Within DFT-PBEsol, A15 Mo3Si (Pm-3n) (+3% biaxial strain in the (001) plane) is found to have a volume of 15.0 Å³/atom. Measurements on unstrained Mo3Si (Pm-3n) find a volume of 14.64 Å³/atom (diffraction).
Within WC, TiIn$_{2}$F$_{6}$ (C2/m) is found to have a calculated smallest direct gap of 1.801 eV.
PtCaBa (P4/nmm) was studied in SOGGA (remark: without LO-TO splitting), where its highest zone-center phonon frequency equals 236 cm-1.
Within r²SCAN+rVV10, cubic perovskite barium nickelate (at the lattice parameters of SrNiO$_{3}$) (remark: doubtful) is found to have a net magnetic moment of 0.28 μB/atom.
AgCdSbS4 (P1) was studied in DFT-r2SCAN, where its density equals 4.270 g/cm³, its mean distance to the nearest neighbour equals 2.398 Å, its lattice constant a equals 6.621 Å, its lattice constant b equals 6.731 Å and its lattice constant c equals 12.90 Å.
Within DFT-r2SCAN, Ta8Sn (I4/mmm) is found to have a lattice constant a of 9.851 Å, a lattice constant c of 3.419 Å, a density of 15.68 g/cm³ and a mean distance to the nearest neighbour of 2.842 Å.
Within HISS, L10 MnPt (uniaxial strain ∥ [100]: +2.25%, transverse dimensions constant) (remark: doubtful: the run may have ended in a false, metastable or unconverged electronic or spin state) is found to have a density of states within about 0.4 eV of the Fermi level of 0.219 states/eV per atom and a largest spin moment on one atom of 4.530 μB. Experiment gives unstrained MnPt (P4/mmm) an ordered moment of 4.3 μB (for Mn, neutron diffraction).
VMn2Ge (P4/mmm) (on the lattice of VMn2Si) was studied in DFT-r2SCAN (remark: doubtful), where its net magnetic moment equals 0.25 μB/atom.
GaB4AsSb4 (Cm) (-3.6% biaxial strain in the (001) plane) was studied in PET-OMAD-S (machine-learned potential), where its energy relative to the unstrained cell equals 28.76 meV/atom and its mean in-plane stress, positive in tension equals -7.138 GPa.
Within DFT-PBEsol, SnCoIrMn (F$\bar{4}$3m) is found to have an elastic constant C12 of 184.9 GPa, an elastic constant C44 of 107.3 GPa, a largest spin moment on one atom of 3.402 μB, a Poisson's ratio (Hill average) of 0.353, a longitudinal speed of sound in a polycrystal of 4.904 km/s and a transverse speed of sound in a polycrystal of 2.338 km/s.
Within MS-B86bl, Pd$_{8}$YLa$_{3}$Cd$_{4}$ (R$\bar{3}$m) is found to have a volume of 21.6 Å³/atom.
RbCo2Se2 (I4/mmm) was studied in DFT-PBEsol, where its volume equals 19.8 Å³/atom.
CoPt2In3 (P-3m1) was studied in DFT (LDA), where its density of states within about 0.2 eV of the Fermi level equals 0.674 states/eV per atom, its spin polarisation near the Fermi level equals -40.18 % and its largest spin moment on one atom equals 0.881 μB.
Co$_{15}$Fe$_{4}$Mn (P4/mmm) was studied in MEAM (force field), where its shear modulus (Hill average) equals 81.35 GPa, its Young's modulus (Hill average) equals 215.8 GPa, its elastic constant C11 equals 273.8 GPa, its elastic constant C12 equals 175.7 GPa, its elastic constant C13 equals 173.4 GPa and its elastic constant C33 equals 273.4 GPa.
SnV (P2$_{1}$3) was studied in DFT-PBEsol, where its Poisson's ratio (Hill average) equals 0.370, its longitudinal speed of sound in a polycrystal equals 4.793 km/s, its transverse speed of sound in a polycrystal equals 2.176 km/s and its elastic Debye temperature equals 282.3 K.
ordered AlP$_{0.625}$As$_{0.375}$ (Amm2) was studied in DFT-PBEsol, where its bulk modulus equals 81 GPa.
PbSn$_{3}$O$_{8}$ (Pm) ((001) in-plane biaxial strain of -2%) was studied in CAM-B3LYP, where its calculated smallest direct gap equals 5.009 eV and its median energy of the optical transitions equals 12.84 eV.
Within DFT-PBEsol, MoHf$_{11}$ (Immm) is found to have a volume of 21.0 Å³/atom.
Bi$_{4}$Sb$_{2}$Se$_{9}$ (Cm) was studied in r²SCAN+rVV10 (remark: doubtful: it includes the strain energy of another functional's geometry), where its formation energy equals -0.38 eV/atom.
Within DFT-PBEsol, ordered Hf$_{0.5}$Zr$_{0.5}$Pt$_{6}$In (I4/mmm) ((110) in-plane biaxial strain of +4.5%) is found to have a volume of 16.4 Å³/atom.
Within DFT (LDA), InAl2GaAs2Sb2 (Cm) (remark: doubtful: it includes the strain energy of another functional's geometry) is found to have a formation energy of -0.21 eV/atom.
AuAgPd$_{2}$W$_{2}$ (Imma) (at 12 GPa) was studied in EAM (force field), where its volume equals 15.5 Å³/atom.
Within DFT-PBEsol, ordered Mg$_{0.5}$Zn$_{0.5}$PbS$_{2}$ (I$\bar{4}$) (at 1 GPa) is found to have a volume of 22.7 Å³/atom.
ordered Mg$_{0.5}$Zn$_{0.5}$PbTe$_{2}$ (Pmm2) was studied in DFT-r2SCAN (remark: doubtful), where its hole mass (harmonic mean over directions) equals 0.419 m_e.